ordered BaAl₁.₅Ga₀.₅O₄ (P1) / GGA-PBEsol / bulk modulus B: 85 GPa
cadmium diarsenide (I4₁22) / HSE / calculated minimum direct band gap: 1.497 eV
Al3B2As5 (R3m), +2.4% biaxial strain in the (10-10) plane, other dimensions held / PET-OMat-S (machine-learned potential) (remark: without LO-TO splitting) / maximum zone-center phonon frequency (no LO-TO splitting): 624 cm⁻¹
NaAlZrO4 (I-4) / HSE / calculated E_gap: 5.78 eV
Mg4P6Sb12S (I-43m) / r²SCAN / minimum optical phonon frequency ω_min at the Γ point (imaginary modes negative): -54.07 cm⁻¹
ordered In₀.₂₅Ga₀.₅Al₀.₂₅P (R3m) / GGA-PBEsol / enthalpy of formation: -0.38 eV per atom
NbW (Fd-3m) / r²SCAN / elastic constant C44: 55.44 GPa / ν_VRH: 0.364 / aggregate compressional wave velocity VP: 5.007 km s⁻¹ / isotropic aggregate VS: 2.312 km s⁻¹ / Debye temperature (elastic): 302.9 K
PtCu₃ (R-3m) / HSE / enthalpy of formation: -0.09 eV per atom; vs experiment: PtCu3 (Pm-3m): formation enthalpy = -43.19 kJ/mol (powder, direct synthesis calorimetry)
ZnBe4Se2Te3 (I-4m2) / GGA-PBEsol / minimum optical phonon frequency ω_min at the Γ point (imaginary modes negative): 53.33 cm⁻¹
Ga₂Ge₂O₇ (C2/m) / DFT-LDA / calculated E_gap: 2.74 eV
NbIrCu4 (F-43m) / r²SCAN (remark: doubtful: the average over energy may be far from the value at the Fermi level itself, and can even change the other way) / electronic DOS in a window of about ±0.2 eV centered on the Fermi energy: 0.198 states/eV per atom
OsCs₂O₂F₄ (C2/m) / r²SCAN / cell volume per atom: 18.8 Å3/atom
Cu₄AuLi₅ (Cmmm) / r²SCAN (remark: without LO-TO splitting) / maximum zone-center phonon frequency (no LO-TO splitting): 453 cm⁻¹
MnCaAs (P4/nmm) / DFT-LDA / total magnetic moment per atom: 0.70 μ_B/atom
BaCaCuIn (R3m) / GGA-PBEsol / electronic DOS in a window of about ±0.2 eV centered on the Fermi energy: 0.701 states/eV per atom / mean carrier speed at the Fermi energy: 3.419 10⁵ m/s / G_VRH: 10.24 GPa / VRH Young's modulus: 26.14 GPa / elastic constant C11: 54.30 GPa / elastic constant C12: 22.45 GPa
CuNb2Sb3 (P-4m2), +1.5% uniaxial strain along [001], other dimensions held / MN12-SX / calculated E_gap: 0.00 eV
CdZn4S4Se (I-4m2) / SevenNet-0 (machine-learned potential) / enthalpy of formation: -0.75 eV per atom
ScAl3N4 (R3m), +1.5% biaxial strain in the (0001) plane / r²SCAN+D3(BJ)-ATM / static relative permittivity: 9.6; vs experiment: Al0.75Sc0.25N (wurtzite, P63mc): static permittivity = 12.5 (film, along c, impedance spectroscopy)
ordered Ga₂.₅Al₀.₅NSb₂ (P3m1) / GGA-PBEsol / enthalpy of formation: 0.17 eV per atom
lithium disulfide (P-6m2) / HSE / calculated E_gap: 1.13 eV
B2 RhGa (Pm-3m) / HISS / cell volume per atom: 13.3 Å3/atom; vs experiment: volume = 13.55 Å³/atom (diffraction)
ordered Mg₀.₄Cd₀.₄Zn₀.₂Te (R3m), sheared by +3.38% between the [0001] and [1-100] axes / GGA-PBEsol / mean nearest-neighbor separation: 2.740 Å / minimum first-shell coordination distance d_min of Mg: 2.766 Å / distance from Mg to its farthest first-shell neighbor: 2.798 Å
Cd₂Cs (Imma) / GGA-PBEsol / minimum optical phonon frequency ω_min at the Γ point (imaginary modes negative): 22.82 cm⁻¹
3R-molybdenum diselenide (R3m), -3% axial strain along [11-20] at fixed cross-section / rVV10 / strain energy Es: 10.52 meV atom⁻¹ / stress along the uniaxial loading direction (positive for tension): -5.503 GPa